Simulation summary

Ag5AuIn2 (C222), uniaxial strain ∥ [010]: +0.8% / PBEsol / volume 17.8 Å³/atom
Re2WTaTe8 (Pm) / PBE+D3(BJ) / volume 24.5 Å³/atom
hcp Al (P63/mmc), started as hcp / PBE+D3(BJ)-ATM / volume 16.0 Å³/atom; vs measured: Al (Fm-3m): volume = 16.60 Å³/atom (diffraction)
ordered Sn0.25Ge0.25Si0.5O2 (P2/m), -2.4% (001) biaxial strain / MACE-MPA-0+D3(BJ) (machine-learned potential) / volume 9.2 Å³/atom